| formula | space group | case | experiment | functional | remark | highest-frequency Γ mode without LO–TO splitting [1/cm] |
|---|---|---|---|---|---|---|
| monoclinic ScGaCl6 | C2, monoclinic | - | - | rev-vdW-DF2 | without LO-TO splitting | 332 |
| rhombohedral Rb3TaSeTe3 | R3m, rhombohedral | - | - | PET-OMat-S (machine-learned potential) | without LO-TO splitting | 273 |
| Sc2AlN3 | Cmc21 | - | - | PET-OMAD-S (machine-learned potential) | without LO-TO splitting | 697 |
| C6H3I3 | P212121 | at 1.5 GPa | - | rVV10 | without LO-TO splitting | 3108 |
| tetragonal ordered CaSn0.5Ge0.5O3 | I4/m, tetragonal | - | - | MACE-MPA-0 (machine-learned potential) | without LO-TO splitting | 741 |
| tetragonal CBrN | I4mm, tetragonal | - | CBrN (Pmmn): highest zone-centre phonon 2190 cm⁻¹ (polycrystal, 78 K, Raman) | rVV10 | without LO-TO splitting | 2160 |
| monoclinic Y2ZnPtO6 | C2/m, monoclinic | - | - | MACE-MPA-0 (machine-learned potential) | without LO-TO splitting | 618 |
| tetragonal Hf2TiGe2 | P4/mbm, tetragonal | - | - | PBEsol | without LO-TO splitting | 274 |
| tetragonal Cs2SnF2I4 | I4/mmm, tetragonal | - | - | PET-OMat-S (machine-learned potential) | without LO-TO splitting | 492 |
| triclinic C16H22Br6F2As2Sn | P-1, triclinic | - | - | r2SCAN+D3(BJ) | without LO-TO splitting | 3208 |
| tetragonal Co4PtPd2Ni3 | P4mm, tetragonal | - | - | PBEsol | without LO-TO splitting | 263 |
| rhombohedral ordered Al0.5Ga0.5 | R-3m, rhombohedral | (0001) biaxial strain, ε_∥ = -1.5%, ε_⊥ = 0 | - | LDA | without LO-TO splitting | 273 |
| orthorhombic ordered In0.4Ga0.6P | Imm2, orthorhombic | - | - | PBEsol | without LO-TO splitting | 367 |
| triclinic PbSnGePAs | P1, triclinic | - | - | HSE06 | without LO-TO splitting | 311 |
| hexagonal BaFe2Si | P6_3/mmc, hexagonal | - | - | PBEsol | without LO-TO splitting | 432 |
| HgZn5S5Se | P3m1 | - | - | PBEsol | without LO-TO splitting | 339 |